{"formula": "orthorhombic Ni5Pd3", "sg": "Cmmm, no. 65", "xc": "EAM (force field)", "mean atomic volume [Å^3/atom]": 12.6}
{"formula": "trigonal Au3Ca2In2Pd", "sg": "P3m1, no. 156", "case": "+2% biaxial strain in the (0001) plane, other dimensions held", "xc": "TM", "calculated bandgap [eV]": 0.00}
{"formula": "trigonal ordered InSe0.5S0.5", "sg": "P-3m1, no. 164", "xc": "rev-vdW-DF2", "min. optical phonon freq. at Γ (imag. as negative) [cm^-1]": 17.66}
{"formula": "rock-salt CTa", "sg": "Fm-3m, no. 225", "case": "-2.4% biaxial strain in the (111) plane", "xc": "PBEsol", "mean atomic volume [Å^3/atom]": 10.6, "experiment": "unstrained CTa (Fm-3m): volume = 11.04 Å³/atom (diffraction)"}